orthorhombic Si1 Ti1 (1 1 1) (space group Pnma), outer planes as cut: Si/Ti/Si/Si at depths of 0.0/0.1/0.8/1.1 Å, axes: 6.5 × 3.6 × 5.0 Å
functional: RPBE//rev-vdW-DF2
remark: not checked against measurements
work function φ: 4.16 eV

cubic W (2 1 0) (space group Im3̄m), unreconstructed (110) vicinal
functional: DFT-PBEsol
remark: not checked against measurements
work function φ: 4.39 eV
measured: work function 4.38 eV ((210) face)

orthorhombic Rh2 Si1 (1 1 1) (space group Pnma), outer planes as cut: Si/Si/Rh/Rh at depths of 0.0/0.2/0.3/0.5 Å, axes: 5.5 × 3.9 × 7.4 Å
functional: r²SCAN+rVV10//rev-vdW-DF2
remark: not checked against measurements
work function φ: 4.72 eV

Cu(100) with a top layer of composition Cu0.75Mg0.25
functional: DFT-PBEsol
remark: the added element's arrangement is assumed
work function φ: 4.03 eV

Mo(110) with a top layer of composition Mo0.75Sn0.25
functional: r²SCAN+rVV10
remark: the added element's arrangement is assumed
work function φ: 4.55 eV

Co (space group P63/mmc), (1 1 -2 10) surface, unreconstructed, vicinal to (0001)
functional: LDA on rescaled PBEsol geometries
remark: not checked against measurements
work function φ: 4.89 eV

Al3 Sc1 (1 3 2), L12 structure, unreconstructed, vicinal to (111), second lowest-energy edge termination in PBEsol at midway chemical potentials, whose least coordinated atom is Al with 6 neighbours, with 0.33 fewer Sc atoms per period than the crystal and its terraces would have
functional: RPBE on rescaled PBEsol geometries
remark: not checked against measurements
work function φ: 4.25 eV

Si2 W1, (2 2 1̄) facet, C11b structure, unreconstructed, vicinal to (110), third lowest-energy edge termination in PBEsol at midway chemical potentials, whose least coordinated atom is W with 5 neighbours, with 1 fewer Si atom per period than the crystal and its terraces would have
functional: DFT-PBEsol
remark: not checked against measurements
work function φ: 4.16 eV

VAl3 (space group I4/mmm), (110) surface, outer planes as cut: Al2/AlV/Al2/AlV at depths of 0.0/1.3/2.7/4.0 Å, axes: 3.8 × 3.8 × 8.3 Å
functional: r²SCAN+rVV10//rev-vdW-DF2
remark: not checked against measurements
work function φ: 4.01 eV

monoclinic Al1 Cu1 (2 0 1) (space group C2/m), outer planes as cut: AlCu/Al/Cu2/Cu at depths of 0.0/0.1/0.7/0.8 Å, axes: 12.1 × 4.1 × 6.9 Å
functional: r²SCAN+rVV10//rev-vdW-DF2
remark: not checked against measurements
work function φ: 4.38 eV

cubic Mo3 Si1 (2 1 1) (space group Pm3̄n), outer planes as cut: Mo2Si2/Mo2/Mo2/Mo2Si2 at depths of 0.0/0.5/1.5/2.0 Å
functional: optB88-vdW//rev-vdW-DF2
remark: not checked against measurements
work function φ: 4.33 eV

hexagonal Si2 V1 (101̄1) (space group P6₂22), outer planes as cut: V/VSi/Si/Si2 at depths of 0.0/0.6/1.1/1.7 Å
functional: r²SCAN+rVV10//rev-vdW-DF2
remark: not checked against measurements
work function φ: 3.88 eV
measured: Si2 V1 (P6222): work function 3.2 eV (298 K)

ZrSi2 (space group Cmcm), (110) surface, outer planes as cut: Si/Si/Si/Zr at depths of 0.0/0.4/1.1/1.6 Å, axes: 3.7 × 14.8 × 3.7 Å
functional: optB88-vdW//rev-vdW-DF2
remark: not checked against measurements
work function φ: 5.09 eV
measured: ZrSi2 (Cmcm): work function 3.9 eV

orthorhombic Rh1 Si1 (1 1 1) (space group Pnma), outer planes as cut: Rh/Si/Rh/Si at depths of 0.0/0.8/1.0/1.1 Å, axes: 5.6 × 3.1 × 6.4 Å
functional: rev-vdW-DF2
remark: not checked against measurements
work function φ: 4.78 eV

Ir(111) with a top layer of composition Ir0.75Mg0.25
functional: DFT-PBEsol
remark: the added element's arrangement is assumed
work function φ: 4.89 eV

PtSi (space group Pnma), (011) surface, outer planes as cut: Pt2/Si2/Si2/Pt2 at depths of 0.0/0.9/1.9/2.7 Å, axes: 5.7 × 3.6 × 6.0 Å
functional: rev-vdW-DF2
remark: not checked against measurements
work function φ: 5.20 eV
measured: PtSi (Pnma): work function 5.4 eV (approximate mid-value of reported values)

Al(111) under 3% of biaxial compression
functional: RPBE
work function φ: 4.01 eV

orthorhombic Hf1 Si1 (2 1 0) (space group Pnma), outer planes as cut: Hf2/Hf2/Si2/Si2 at depths of 0.0/0.5/0.7/2.4 Å, axes: 6.9 × 3.8 × 5.2 Å
functional: r²SCAN+rVV10//rev-vdW-DF2
remark: not checked against measurements
work function φ: 3.52 eV

bare RuO2(110)
functional: RPBE
remark: the slab's magnetism may be an artefact
work function φ: 5.34 eV

Rh(111) with a top layer of composition Rh0.75Cr0.25
functional: RPBE
remark: the program warned about an electronic state; the added element's arrangement is assumed
work function φ: 4.77 eV

Pd(100) single-crystal surface
functional: RPBE
remark: the slab's magnetism may be an artefact
work function φ: 4.89 eV

CoSi2, (331) surface, fluorite structure, unreconstructed, terrace ending in a whole Si-Co-Si layer, vicinal to (111), second lowest-energy edge termination in PBEsol at midway chemical potentials, whose least coordinated atom is Si with 4 neighbours, with 1 more Si atom per period than the crystal and its terraces would have
functional: r²SCAN+rVV10 on rescaled PBEsol geometries
remark: not checked against measurements
work function φ: 5.37 eV

TaSi2 (space group P6422), (10-10) surface, outer planes as cut: Si/Si2/Ta/Si2 at depths of 0.0/0.7/1.3/2.0 Å
functional: r²SCAN+rVV10//rev-vdW-DF2
remark: not checked against measurements
work function φ: 4.79 eV
measured: TaSi2 (P6222): work function 4.71 eV (298 K)

cubic N1 Ti1 (3 1 1) (space group Fm3̄m), stepped slab, thickness 15.3 Å, in-plane cell 5.18 Å × 5.98 Å, cell angle 107°
functional: DFT-r2SCAN
remark: r2SCAN probably overstates the clean faces' magnetism
work function φ: 3.80 eV
measured: N1 Ti1 (Fm-3m): work function 3.74 eV

tetragonal Al3 Ti1 (1 0 3) (space group I4/mmm), outer planes as cut: Al/Al/Al/Ti at depths of 0.0/0.6/1.1/1.7 Å, axes: 3.8 × 3.8 × 8.6 Å
functional: RPBE//rev-vdW-DF2
remark: not checked against measurements
work function φ: 3.80 eV

cubic Al1 Ru1 (space group Pm3̄m), (100) crystal face, with Al as the outermost atomic layer,, unreconstructed surface
functional: r²SCAN+rVV10 on rescaled PBEsol geometries
remark: not checked against measurements
work function φ: 3.23 eV

Mo1 Si2, (3 2 1̄) facet, C11b structure, unreconstructed, vicinal to (110), lowest-energy edge termination in PBEsol at midway chemical potentials, whose least coordinated atom is Si with 5 neighbours, stoichiometric
functional: LDA on rescaled PBEsol geometries
remark: not checked against measurements
work function φ: 4.54 eV

tetragonal Al3 Zr1 (1 0 1) (space group I4/mmm), outer planes as cut: Zr/Al/Al/Al at depths of 0.0/0.5/1.0/1.5 Å, axes: 4.0 × 4.0 × 17.3 Å
functional: rev-vdW-DF2
remark: not checked against measurements
work function φ: 3.73 eV
measured: Al3 Zr1 (phase not stated): work function 3.31 eV (1400 K, approximate)

tetragonal Pt2 Si1 (1 1 2) (space group I4/mmm), axes: 4.0 × 4.0 × 6.0 Å
functional: rev-vdW-DF2
remark: not checked against measurements
work function φ: 5.45 eV
measured: Pt2 Si1 (I4/mmm): work function 5.6 eV

pseudomorphic W_2ML/Ta(110) surface
functional: r²SCAN+rVV10
remark: the added element's arrangement is assumed
work function φ: 4.76 eV

NiAl (space group Pm-3m), (430) surface, unreconstructed, vicinal to (110), lowest-energy edge termination in PBEsol at midway chemical potentials, whose least coordinated atom is Al with 8 neighbours, with 0.5 more Al atoms per period than the crystal and its terraces would have
functional: RPBE on rescaled PBEsol geometries
remark: not checked against measurements
work function φ: 4.42 eV
measured: NiAl (CsCl structure (B2), Pm-3m): work function 4.81 eV ((110) face, photoemission low-energy cutoff)

cubic Al1 Rh1 (1 0 0) (space group Pm3̄m), slab thickness 17.9 Å, stepped termination, in-plane cell 4.21 Å × 4.21 Å
functional: DFT-r2SCAN
remark: r2SCAN probably overstates the clean faces' magnetism
work function φ: 4.19 eV